Calculated properties

N12 run on orthorhombic MgSrSi [Pnma] finished: V/N = 23.5 Å^3/atom
PET-OMat-S (machine-learned potential) run on rhombohedral Hg5Be2Te7 [R3m] finished: V/N = 32.8 Å^3/atom
r2SCAN run on cubic SnPtZnLi [F-43m] finished: V/N = 15.9 Å^3/atom
MACE-MPA-0 (machine-learned potential) run on orthorhombic Sc2LiO3H [Immm] finished: V/N = 8.8 Å^3/atom
SevenNet-l3i5 (machine-learned potential) run on orthorhombic CoScC2 [Amm2] finished: V/N = 10.6 Å^3/atom
MACE-MPA-0+D3(BJ) (machine-learned potential) run on cubic GeF4 (germanium(IV) fluoride) [I-43m], at 4 GPa finished: V/N = 14.3 Å^3/atom [expt.: GeF4 (I-43m) at ambient pressure: volume 16.50 Å³/atom (diffraction)]
PBEsol run on tetragonal PtWZr6 [I4/mmm], -1.6% uniaxial strain along [110] finished: V/N = 19.9 Å^3/atom
HSE06 run on tetragonal CdFrI2Cl [P4/mmm] finished: V/N = 38.8 Å^3/atom
vdW-DF3-opt2 run on tetragonal Au2LaGeSi [I4mm] finished: V/N = 20.2 Å^3/atom
HSE06 run on tetragonal In2AgPSe2 [I-4m2], -1% biaxial strain in the (001) plane finished: V/N = 27.2 Å^3/atom
BEEF-vdW run on rhombohedral InHCl2 [R-3m] finished: V/N = 34.8 Å^3/atom
PET-OMat-S (machine-learned potential) run on rhombohedral GaV2C [R3m] finished: V/N = 12.0 Å^3/atom